Calculated properties

| formula | space group | case | functional | remark | result | lab value |
|---|---|---|---|---|---|---|
| GeSb2S2Te2 | Cm, no. 8 | P = 0.5 GPa | r2SCAN | doubtful: the gap is so narrow that the bands may be crossed or inverted | calculated direct gap Eg,dir 0.137 eV | - |
| ScYSi2O7 | C2, no. 5 | - | PBEsol | - | electron effective mass m* 1.83 m_e | - |
| Ta3VW2N6 | Pmm2 | +3% biaxial strain in the (001) plane | LAK | - | average DOS within approximately ±0.4 eV of the Fermi level 0.351 states/eV per atom | - |
| Mo3ReS5Se3 | Pm, no. 6 | under uniaxial strain of -1% in the [010] direction | PBE+D3(BJ) | - | average DOS within approximately ±0.4 eV of the Fermi level 0.251 states/eV per atom; elastic strain energy 0.924 meV atom⁻¹; uniaxial tensile stress (negative in compression) -1.541 GPa | - |
| YFe2B2 | I4/mmm, no. 139 | - | PBE | - | magnetic moment per atom 0.26 μ_B/atom | - |
| ilmenite-type ZnSnO3 | R-3, no. 148 | (0001) plane strained biaxially by +0.5% | PBEsol | - | lowest zone-center optical phonon frequency (negative if imaginary) 113.5 cm⁻¹ | - |
| Ge | - | sheet | PBEsol | - | average DOS within approximately ±0.2 eV of the Fermi level 0.116 states/eV per atom; in-plane ⟨Y2D⟩ 54.62 N/m | - |
| InScAl2N4 | Pmm2 | - | r2SCAN | - | calculated energy gap 1.62 eV | - |
| AgSbSe2 | P4/mmm | +1.5% uniaxial strain along [110] | r²SCAN+D4 | - | average DOS within approximately ±0.2 eV of the Fermi level 0.271 states/eV per atom; mean Fermi speed 4.055 10⁵ m/s; elastic strain energy 1.639 meV atom⁻¹; uniaxial tensile stress (negative in compression) 1.475 GPa | - |
| WN | P63mc, no. 186 | - | MACE-MPA-0 (machine-learned potential) | - | cell volume per atom 12.0 Å3/atom | WN (P-6m2): volume = 10.23 Å³/atom (diffraction) |
| Co20Al3C6 | Fm-3m, no. 225 | - | PBE | - | highest spin magnetic moment among all atomic sites 1.130 μB | - |
| WTiO4 | C2/m, no. 12 | (001) plane strained biaxially by -1.5% | PBE | - | distance from Ti to its farthest first-shell neighbor 1.984 Å; out-of-plane strain ε⊥ for the (001) orientation 0.827 % | - |
| Ta3Nb2C5 | Cm | - | MACE-MPA-0 (machine-learned potential) | - | cell volume per atom 11.7 Å3/atom | - |
| GaSb | P4/nmm | - | LDA | - | cell volume per atom 22.6 Å3/atom | - |
| Cd7SSe2Te4 | Cm, no. 8 | (001) plane strained biaxially by +0.8% | PBE | - | cell volume per atom 32.9 Å3/atom | - |
| Co2Pt3Si10 | I4/mmm | at 3 GPa | PET-MAD-S 1.6 (machine-learned potential) | - | cell volume per atom 14.2 Å3/atom | - |